## Li4MgCdAs2Te [P3m1]
r2SCAN+rVV10 results
bulk modulus: 41 GPa

## Ti2NbC2 [C2/c]
DFT (r2SCAN) results
bulk modulus: 194 GPa

## α-tetraarsenic tetrasulfide
r2SCAN+rVV10 results
bulk modulus: 14 GPa
experimental value: bulk modulus 10.5 GPa (single crystal, hydrostatic single-crystal X-ray diffraction to 5.4 GPa)

## MnHfO3 [R-3]
r2SCAN+U results
bulk modulus: 161 GPa

## La3MgGa3Ge2O14 [P321]
DFT (r2SCAN) results
bulk modulus: 121 GPa

## AuAl [P21/m]
DFT (LDA) results
bulk modulus: 84 GPa

## RaTiO3 [Pm-3m]
r2SCAN+rVV10 results
bulk modulus: 179 GPa

## Y3InAs4 [Pm-3m]
DFT (r2SCAN) results
bulk modulus: 78 GPa

## Mn4FeGeB2 [I4/mcm]
DFT (r2SCAN) results
bulk modulus: 154 GPa

## CsLuAu2Sb2 [P-3m1]
DFT (r2SCAN) results
bulk modulus: 44 GPa

## Zr5CTe3 [C2/m]
DFT (r2SCAN) results
bulk modulus: 77 GPa

## delafossite CuCoO2
r2SCAN+U results
bulk modulus: 205 GPa

## Ge4Si5O18 [C2]
DFT (r2SCAN) results
bulk modulus: 42 GPa

## K2BaGa4Si8Te24 [P222]
r2SCAN+rVV10 results
bulk modulus: 14 GPa

## Mg4Zn2As2Te3 [R-3m]
r2SCAN+rVV10 results
bulk modulus: 60 GPa

## Y4Bi3Sb [Pm-3m]
r2SCAN+rVV10 results
bulk modulus: 62 GPa

## Y6Pd16Al7 [Fm-3m]
DFT (r2SCAN) results
bulk modulus: 122 GPa

## Ni3Ru2Al6 [I4/mmm]
DFT (r2SCAN) results
bulk modulus: 183 GPa

## ErCuGe [P63mc]
DFT (r2SCAN) results
bulk modulus: 100 GPa

## MgMn2GaSiTe6 [P31c]
DFT (r2SCAN) results
bulk modulus: 40 GPa

## Zn4AlAsS4 [I-4]
DFT (r2SCAN) results
bulk modulus: 72 GPa

## Zn2InGaO5 [P63/mmc]
DFT (r2SCAN) results
bulk modulus: 173 GPa

## Hf7N8 [R-3m]
r2SCAN+rVV10 results
bulk modulus: 249 GPa

## Li3InGa2O6 [C2/m]
r2SCAN+rVV10 results
bulk modulus: 129 GPa